Calculated properties

With HSE06+D3(BJ), we obtain for BaAgAs in P63/mmc a calculated Eg (direct) of 0.647 eV.
With PBE+D3(BJ), we obtain for a free-standing 2D crystal of SnSSe in P3m1 (number of layers: 3) a calculated Eg (direct) of 1.102 eV.
With HSE06@PBE, we obtain for the (100) surface of Ge4S3Se5 in C2 (10.2 Å film) a calculated Eg (direct) of 2.147 eV.
With r2SCAN+D3(BJ), we obtain for As2SSe2 in Cm a calculated Eg (direct) of 1.021 eV.
With HSE06@PBE, we obtain for a free-standing 2D crystal of ordered MoS1.5Se0.5 in Cm (number of layers: 2) a calculated Eg (direct) of 1.817 eV.
In experiments on bulk Sr2MgWO6 (I4/m), the optical gap is 3.6 eV (at room temperature, from the onset of optical absorption). Calculations on a double perovskite Sr2MgWO6(100) slab in I4/m (8.4 Å thick film) with DFT-PBE yield a calculated Eg (direct) of 1.921 eV.
Experimentally, bulk GaN (β, F-43m) has a band gap of 3.23 eV (300 K, direct). Calculations on a zinc-blende GaN(110) slab (8.0 Å thick film) with DFT-PBEsol yield a calculated Eg (direct) of 1.553 eV.
With hybrid DFT (HSE06), we obtain for an ordered SnS0.5Te0.5(11-20) slab in R-3m (8.5 Å thick film) a calculated Eg (direct) of 1.153 eV.
When bulk TiO2 (rutile, P42/mnm) is measured, the smallest direct gap is 3.2 eV. With DFT-PBE, we obtain for the (110) surface of rutile TiO2 in P42/mnm (9.9 Å film) a calculated Eg (direct) of 1.375 eV.
With HSE06@PBE, we obtain for a Li2IrReO6(11-20) slab in R-3 (5.1 Å thick film) a calculated Eg (direct) of 1.749 eV.
Calculations on Cu2SO4 in Fddd with PBEsol+D3(BJ) yield a calculated Eg (direct) of 1.392 eV.
Calculations on the (10-10) surface of InScS3 in P63/mmc (14.4 Å film) with DFT-PBE yield a calculated Eg (direct) of 0.930 eV.
Calculations on a sheet of Zr2Se3S in Cm (1 layer) with hybrid DFT (HSE06) yield a calculated Eg (direct) of 1.199 eV.
Calculations on Sb2Se2Te in R-3m with HSE03 yield a calculated Eg (direct) of 0.315 eV.
Calculations on a La2YLuO6(11-20) slab in P3m1 (7.6 Å thick film) with DFT-PBE yield a calculated Eg (direct) of 2.767 eV.
As measured, SiC (F-43m) has a smallest direct gap of 6.0 eV (cubic, 300 K). Calculations on 3C-SiC in F-43m with DFT-PBEsol yield a calculated Eg (direct) of 4.459 eV.